Within vdW-DF-cx, A15 V3Ge is found to have a magnetic moment per atom of 0.00 Bohr magnetons per atom. Ba6Al4(B6O13)(B6O14)(BO3)2 [P-1] (on the r2SCAN structure) was studied in CAM-B3LYP, where its calculated direct gap E_g^dir equals 9.40 eV. Within r²SCAN0, cesium mercury selenide (Cs2HgSe2) [Pbam] (at the r2SCAN+rVV10 geometry) is found to have a calculated direct gap E_g^dir of 3.76 eV. Experiment gives it an optical gap of 3.0 eV (at an unstated temperature, by diffuse reflectance, on a powder). CsNbB2O6 [Pmn21] was studied in DFT-r2SCAN, where its enthalpy of formation equals -2.71 eV per atom. Within MS2, A15 trimolybdenum silicide [Pm-3n] is found to have a cell volume per atom of 14.5 Å³ per atom. As measured, Mo3Si (Pm-3n) has a volume of 14.61 Å³/atom (diffraction). Within BEEF-vdW, La3CuO2S3 [Pnma] is found to have an a-axis length of 14.174 Å, a cell length b of 3.966 Å and a c-axis length of 12.648 Å. In the lab, it shows a = 14.032, b = 3.934, c = 12.521 Å (diffraction, on the paper's own axes). Within r²SCAN+D3, alpha-nickel monosulfide [P6_3/mmc] (remark: D3 may have made this false) is found to have an isotropic modulus of rigidity of 53.0 GPa, a polycrystalline Young's modulus E of 138 GPa, an isotropic Poisson's ratio of 0.304, a C11 of 200 GPa, a C12 of 82.9 GPa and a C13 of 76.7 GPa. wurtzstannite copper cadmium germanium sulfide was studied in r²SCANh, where its calculated direct gap E_g^dir equals 1.55 eV. As measured, it has a band gap of 2.05 eV (orthorhombic). Hg7InS6Cl5 [P-1] was studied in DFT-HSE06, where its a-axis length equals 7.585 Å, its cell length b equals 10.952 Å, its c-axis length equals 14.102 Å, its lattice angle α equals 110.52 deg, its interaxial angle β equals 106.87 deg and its γ equals 91.52 deg. Within BLYP, wolframite-type MgMoO4 [P2/c] is found to have a cell volume per atom of 11.5 Å³ per atom. As measured, MgMoO4 (C2/m) has a volume of 13.23 Å³/atom (293 K, diffraction). Within rev-vdW-DF2, under hydrostatic pressure, geikielite (magnesium metatitanate) [R-3] is found to have a bulk modulus of 167 GPa. Measurements on it find a bulk modulus of 161 GPa (single crystal, high-pressure single-crystal X-ray diffraction). Within BLYP, post-perovskite CaPtO3 is found to have an isotropic modulus of rigidity of 63.0 GPa, a polycrystalline Young's modulus E of 163 GPa, an isotropic Poisson's ratio of 0.297, a C11 of 303 GPa, a C12 of 74.3 GPa and a C13 of 47.2 GPa.